Computed values

PBEsol gives Hg2ZnSSe2 [Imm2] a volume of 25.2 Å3/atom. optB86b-vdW gives Ru3P2 [P-3m1] a volume of 13.8 Å3/atom. PET-OMAD-S+D3(BJ) (machine-learned potential) predicts that beryllium selenide (BeSe) [P4/nmm] has a volume of 16.9 Å3/atom. LDA predicts that Ga2In2Se3Te [Cm] has a volume of 27.3 Å3/atom. r²SCAN+rVV10 gives CdI2-type SiS2 [P-3m1] (+0.75% uniaxial strain along [11-20]) a volume of 18.3 Å3/atom. In experiments on unstrained SiS2 (I-42d), the volume is 21.34 Å³/atom (diffraction). r²SCAN+D3(BJ) gives Ge3Ga3Sb3SeS2 [P31m] (+1% axial strain in the [11-20] direction) a volume of 26.4 Å3/atom. r2SCAN predicts that Al2PtIr2FeTi2 [P-4m2] has a volume of 14.0 Å3/atom. EAM (force field) predicts that Al4PtNi [P4/mmm] has a volume of 16.9 Å3/atom.